compound  symmetry  system  theory  remark  magnetic moment [μB/atom]  lab value
MnCoPd2Cu8  I4mm  -  hybrid DFT (HSE06)  -  0.56  -
full-Heusler MnCo2Ge  -  -1.6% isotropic strain within the (001) plane  BLYP  -  1.25  unstrained MnCo2Ge (Fm-3m): saturation moment per atom 1.28 μB
FeAl  R-3m  -  AM05  not the ground state  0.98  -
Fe2CoNiGe8  Immm  -  AM05  -  0.10  -
CsCl-type PuSe  -  -  MS0  -  3.00  -
Ru3CoPtNi  P4mm  same cell size and shape as Fe3CoPtNi  DFT (r2SCAN)  -  0.36  -
VSi7C8  P3m1  -  DFT (LDA)  -  0.03  -
FeCo2Sn  P4/mmm  +1.6% biaxial strain parallel to (001), zero out-of-plane strain  DFT (r2SCAN)  -  1.48  FeCo2Sn (Fm-3m): saturation moment per atom 1.295 μB (film, 5 K, magnetometry)